DFT results

[LAK] intermetallic MnGa2Sn6 in P-62m, no. 189 (remark: not the ground state): mean density of states in a window of roughly ±0.2 eV centred on E_F = 0.513 states/eV per atom, maximum site-projected spin moment = 3.666 μ_B
[PET-MAD-S 1.6 (machine-learned potential)] zinc-blende ZnSe: orientation-averaged phonon thermal conductivity at room temperature = 20.95 W/mK, κ_l,avg (300 K, no isotope scattering) = 22.31 W/mK; vs measured: thermal conductivity = 19 W/(m K) (300 K)
[DFT-HSE06] intermetallic TiAuIn2 in P4/mmm, no. 123: compression modulus = 109 GPa
[r²SCAN+rVV10] CoLuOP in P4/nmm, no. 129, +0.75% (001) biaxial strain: mean density of states in a window of roughly ±0.2 eV centred on E_F = 0.213 states/eV per atom, spin polarization ratio near the Fermi energy = 33.35 %, maximum site-projected spin moment = 0.559 μ_B, strain energy E_s = 1.259 meV per atom, average in-plane normal stress (+ tensile, − compressive) = 1.973 GPa